Calculations on Ho1 Ir1 (Pm-3m, No. 221) with BEEF-vdW (remark: 4f moments left out) yield a net magnetization of 0.00 Bohr magnetons per atom. Calculations on Br2 Mn1 (P-3m1, No. 164) with vdW-DF3-opt2 yield an average volume per atom of 26.0 Å³ per atom. Calculations on β-Ga2O3 (C2/m) with AM05 yield an average volume per atom of 10.6 Å³ per atom. As measured, Ga2O3 (C2/m) has a volume of 10.44 Å³/atom (273 K, diffraction). Calculations on Ga4 Ge1 Pb4 S12 (P-42<sub>1</sub>c, No. 114) with PBE yield an average volume per atom of 25.1 Å³ per atom. In experiments on Ga4 Ge1 Pb4 S12 (P-421c), the volume is 23.43 Å³/atom (293 K, diffraction).